SevenNet-0 (machine-learned potential) run on tetragonal TiRuO₄ (P4̄2₁m), -1% uniaxial strain parallel to [001] (remark: without LO-TO splitting) finished: highest optical phonon frequency at Γ = 701 cm-1
PBEsol run on orthorhombic SnSiO₄ (Cmmm), in the unit cell of SnGeO₄ (remark: without LO-TO splitting) finished: highest optical phonon frequency at Γ = 731 cm-1
PET-OMAD-S (machine-learned potential) run on orthorhombic Ta₂HfSi₆ (C222) (remark: without LO-TO splitting) finished: highest optical phonon frequency at Γ = 385 cm-1
SevenNet-0 (machine-learned potential) run on Ti3WGe8 (Amm2) (remark: doubtful: it relaxed to a cell whose proportions differ from the given one's by over 8%; without LO-TO splitting) finished: highest optical phonon frequency at Γ = 234 cm-1
PET-OMAD-S (machine-learned potential) run on Cs2AgInCl6 double perovskite (Fm-3m) (remark: without LO-TO splitting) finished: highest optical phonon frequency at Γ = 272 cm-1; vs expt.: highest zone-centre phonon = 298 cm⁻¹ (powder, Raman spectroscopy)
PET-OMat-S (machine-learned potential) run on orthorhombic PtCo₂Si₆ (Immm) (remark: without LO-TO splitting) finished: highest optical phonon frequency at Γ = 396 cm-1
r2SCAN run on ScCuSTe (Pmm2), -3% uniaxial strain along [001], other dimensions held (remark: without LO-TO splitting) finished: highest optical phonon frequency at Γ = 385 cm-1
PET-MAD-S 1.6 (machine-learned potential) run on tetragonal InBN₂ (P4̄m2), +1% uniaxial strain parallel to [110] (remark: without LO-TO splitting) finished: highest optical phonon frequency at Γ = 900 cm-1